Simulation summary

Task: estimate the DFT (r2SCAN) result for B2 VFe (under biaxial strain of -1.5% in the (001) plane) (remark: doubtful).
Answer: net spin moment 0.39 μB/atom
As measured, unstrained VFe (Pm-3m) has a saturation moment per atom of 0.41 μB (saturation magnetisation).

Q: What does DFT (PBE) give for Au4 Cr1 (I4/m) (ε = +1% along [100], all other strain components zero)?
A: The density of electronic states g(E) within roughly 0.2 eV on either side of the Fermi level is 0.493 states/eV per atom, the electron spin polarization in an energy window around EF is 27.99 %, the largest atomic spin magnetic moment is 3.578 Bohr magnetons, the strain energy Es is 0.712 meV/atom and the uniaxial stress (+ tensile, − compressive) is 1.575 GPa.
When unstrained Au4 Cr1 (Au4X structure, I4/m) is measured, the ordered moment is 3.2 μB (for Cr, literature magnetic measurement).

Q: What does DFT (PBEsol) give for hcp Ti (under 12 GPa)?
A: The a is 2.811 Å, the lattice constant c is 4.455 Å, the ρ is 5.213 g/cm^3, the ⟨dNN⟩ is 2.756 Å, the minimum distance from Ti to its nearest neighbors is 2.756 Å and the distance from Ti to its farthest first-shell neighbor is 2.811 Å.
Experimentally, Ti (cph, P63/mmc) at ambient pressure has a = 2.95, c = 4.68 Å. Experimentally, Ti (hex, P63/mmc) at ambient pressure has a density of 4.51 g/cm³.

Task: estimate the DFT (r2SCAN) result for Ba2 O6 Sn1 Zr1 (P4/mmm) (ε = +1% along [100], all other strain components zero).
Answer: strain energy Es 1.122 meV/atom and uniaxial stress (+ tensile, − compressive) 2.896 GPa

Task: estimate the DFT (PBEsol) result for Cu1 O2 Zn1 (P3m1).
Answer: density of electronic states g(E) within roughly 0.2 eV on either side of the Fermi level 0.659 states/eV per atom and average Fermi velocity 2.168 10⁵ m/s

Task: estimate the LDA+U result for Ag6 Cu1 Li1 O4 (C2) (under biaxial strain of +1% in the (010) plane).
Answer: calculated Eg 0.30 eV

Task: estimate the RPBE+U result for Al1 La2 O6 Ru1 (P4/mmm) (under 3 GPa).
Answer: net spin moment 0.07 μB/atom

Q: What does DFT (PBE) give for Hf1 N4 Si2 (I-42d) (remark: doubtful)?
A: The calculated smallest direct gap is 3.262 eV.

Task: estimate the DFT (PBE) result for Mg1 N2 Sn1 (R3m).
Answer: V/N 14.5 A^3/atom

Task: estimate the SCAN result for a freestanding sheet of Nb1 S4 Se4 Sn3 (remark: doubtful).
Answer: E_vac − EF 5.55 eV

Task: estimate the vdW-DF2 result for RbKMg2F6 (Fm-3m).
Answer: Hill shear modulus 44.38 GPa, Hill-averaged Young's modulus 109.5 GPa, C11 119.9 GPa, C12 43.09 GPa and C44 48.89 GPa

Q: What does DFT (PBE) give for Al2 Mg1 O4 (R3m) (under biaxial strain of -0.5% in the (0001) plane)?
A: The a is 5.719 Å, the lattice constant c is 14.23 Å, the ρ is 3.516 g/cm^3, the ⟨dNN⟩ is 1.876 Å, the minimum distance from O to its nearest neighbors is 1.828 Å and the distance from O to its farthest first-shell neighbor is 2.059 Å.
As measured, unstrained Al2 Mg1 O4 (spinel, Fd-3m) has a density of 3581 kg/m³.